Simulation summary

crystal & symmetry & system & functional & remark & result & experimental value \\
\hline
Y6In2O & #225 & - & PBEsol & - & K_0 67 GPa & - \\
NbPdSi & #62 & +2% biaxial strain parallel to (001) & PET-OMAD-S (machine-learned potential) & - & strain-induced change in total energy 10.96 meV/atom; average in-plane stress (tensile positive) 5.783 GPa & - \\
POI3 & #31 & +1% axial strain in the [001] direction & PBEsol+D3 & doubtful: it relaxed to a cell whose proportions differ from the given one's by over 8% & σ_uniaxial (tensile > 0) 0.098 GPa & - \\
Mg7S2Se2Te3 & #160 & -2.25% biaxial strain parallel to (11-20) & HSE06 & - & theoretical smallest direct gap 2.326 eV; strain-induced change in total energy 6.804 meV/atom; average in-plane stress (tensile positive) -1.688 GPa & - \\
VN2S6 & #146 & - & r2SCAN+D3(BJ) & - & E_f 0.06 eV per atom & - \\
C12H12Cl4N2Pt & #2 & - & r2SCAN+D3(BJ) & doubtful & m_h* (harmonic average over directions) 3.670 m_e & - \\
Ti3MoC3N & #160 & - & BLYP & - & near-Fermi-level density of states (DOS, window half-width ≈ 0.2 eV) 0.392 states/eV per atom & - \\
TaAs2 & C2/m & - & LDA & - & theoretical band gap 0.00 eV & - \\
yttrium sesquicarbide & #220 & pressure: 8 GPa & revTPSS & - & theoretical band gap 0.00 eV & Y2C3 (I-43d) at ambient pressure: band gap = 0 eV (a metal, no gap) \\
Ta2RuC & #194 & pressure: 15 GPa & PBEsol & - & atomic volume 12.9 Å³ per atom & - \\
Nb2InO6 & C2/m & at 16 GPa & r2SCAN & - & near-Fermi-level density of states (DOS, window half-width ≈ 0.2 eV) 0.582 states/eV per atom & - \\
BaAg2O2 & #141 & - & PBEsol & - & electron band mass 0.97 m_e & - \\
FePt6In & #123 & - & BEEF-vdW & - & theoretical band gap 0.00 eV & - \\
413 MAX phase Ti4AlN3 & - & - & PBEsol & - & atomic volume 11.1 Å³ per atom & volume = 11.33 Å³/atom (diffraction) \\
HfPtSe3Te & Cm & at 1.5 GPa & LDA & - & theoretical band gap 0.00 eV & - \\
MgCdZn3Se5 & #44 & - & PET-MAD-S 1.6 (machine-learned potential) & - & lowest zone-centre optic mode frequency (negative when imaginary) 40.52 cm-1 & - \\